DFT results

V2Ru3Ir3 (P-6m2) | r²SCAN | atomic volume: 13.6 Å³/atom
CsCuClI (Cmcm) | BEEF-vdW | atomic volume: 36.1 Å³/atom
Ag₂PbBr₄ (C2/m, #12) | MS0 | atomic volume: 32.4 Å³/atom
La₂AuCuGe₂ (P-6m2, #187) | r²SCAN | atomic volume: 23.1 Å³/atom
super-Cmcm InSb, uniaxially strained by +1.2% along [100] | r²SCAN | atomic volume: 28.9 Å³/atom [experiment: unstrained InSb (F-43m): volume = 33.98 Å³/atom (diffraction)]
CaMgGe (P6₃/mmc, #194) | LDA | atomic volume: 22.3 Å³/atom
PtAlPb (F-43m, #216) | OFR2 | atomic volume: 20.9 Å³/atom
TaW2Ti (Pm) | r²SCAN | atomic volume: 16.5 Å³/atom